DFT results

| Compound | Space group | System | experimental value | Functional | Remark | Result |
|---|---|---|---|---|---|---|
| CrRuIrGa | - | (110) film, about 10 Å thick, with Mn for the outermost Cr | - | GGA-PBEsol | - | average nearest-neighbor distance ⟨d_NN⟩ 2.502 Å; thickness t measured between outermost atomic centres 8.878 Å; distance from a substituted site to the nearest host atom in the film 2.590 Å |
| ZnSnO3 | R3m | sheet, 2 layers | - | optPBE-vdW | - | cleavage energy 0.46 J/m2 |
| CaMgY2 | P4/mmm | (110) surface, 7.9 Å film | - | HSE12s | - | calculated electronic band gap 0.00 eV |
| BaInP | Pnma | Sb replacing P, 1 in 8 | - | GAM | - | mean density of states in a window of roughly ±0.4 eV centred on E_F 0.193 states/eV per atom |
| Sc2PdCu | P4/mmm | - | - | HSE | - | calculated electronic band gap 0.00 eV |
| Ta₃Ni₂ | I4/mmm | - | - | GGA-PBEsol | - | mean density of states in a window of roughly ±0.4 eV centred on E_F 0.799 states/eV per atom |
| Ga₂Al₂NP₃(010) slab | Cm | 3.7 Å film | - | GGA-PBEsol | - | E_vac − E_CBM 3.60 eV |
| Nb₅Ru₃ | P4/mmm | neutral Ru vacancy (site 2 of 2), 32-atom cell, Ru-rich | - | HSE | doubtful: it includes the strain energy of another functional's geometry | formation enthalpy 1.83 eV |
| Ta₂W₂Mo₃P₇ | P3m1 | neutral antisite W on the Mo sublattice (site 2 of 3), 56-atom cell | - | r²SCAN | - | avg. 1NN radial relaxation around the defect (+ outward, − inward) -0.001 Å; largest host-atom relaxation distance 0.005 Å |
| ScTlTe₂ | R3̄m | Sb replacing Te, 1 in 14 | - | PET-MAD-S 1.6 (machine-learned potential) | - | ΔE_sub 1.62 eV |
| Ru₄Ni₃ | C2/m | - | - | GGA-PBEsol | - | bulk modulus 295 GPa |
| CaPbGeO₄ | Fdd2 | - | - | LDA | - | electron effective mass m* 1.23 m₀ |
| PtIn₅(100) slab | I4/mcm | 3.5 Å film | - | GGA-PBEsol | - | mean density of states in a window of roughly ±0.2 eV centred on E_F 0.561 states/eV per atom |
| Mg₂Hf₂Zr | I4/mmm | neutral Zr vacancy, 25-atom cell, from the pure elements | - | MS-B86bl | doubtful: it includes the strain energy of another functional's geometry | formation enthalpy 2.85 eV |
| Ta₅Mo₃(010) slab | C2/m | 8.0 Å film | - | r2SCAN+SOC | - | mean density of states in a window of roughly ±0.2 eV centred on E_F 0.913 states/eV per atom |
| ThSe₂Cl₂ | C2/m | sheet, 2 layers | - | HSE12 | - | E_vac − E_CBM 3.89 eV |
| RbZnInAs2 | C2/m | - | - | optB88-vdW | doubtful: it includes the strain energy of another functional's geometry | formation energy from the elements -0.34 eV per atom |
| Cu₂NiZnTe₄ | I4̄2m | Ag replacing Cu, 1 in 8 | - | r²SCAN | - | mean density of states in a window of roughly ±0.4 eV centred on E_F 0.684 states/eV per atom |
| Fe₂Zr₃Si₄ | C2/m | - | - | r²SCAN | - | volume 15.3 Å3/atom |
| scrutinyite (PbO₂) | - | - | a = 4.947, b = 5.951, c = 5.497 Å (diffraction, on the paper's own axes), density = 9.8 g/cm³ (α (columbite), X-ray) | r²SCAN | - | cell parameter a 5.057 Å; b 5.957 Å; c-axis lattice parameter 5.489 Å; calculated density 9.609 g/cm^3; average nearest-neighbor distance ⟨d_NN⟩ 2.140 Å; avg. distance from Pb to its 6 NNs 2.187 Å |
| Sc₂CrH₆(111) slab | Fm3̄m | 7.5 Å film | - | LDA | - | E_vac − E_CBM 2.61 eV |
| Co₃Ni₃Cu | P6₃/m | - | - | GGA-PBEsol | - | polycrystalline shear wave velocity 3.120 km/s; Debye temperature from elastic constants 474.6 K |
| LiNbO₂(112̄0) slab | R3m | 7.2 Å film | - | HSE | - | ionization energy 3.44 eV |
| WRhPtNi | I4̄m2 | - | - | HSEsol | - | mean density of states in a window of roughly ±0.4 eV centred on E_F 0.417 states/eV per atom |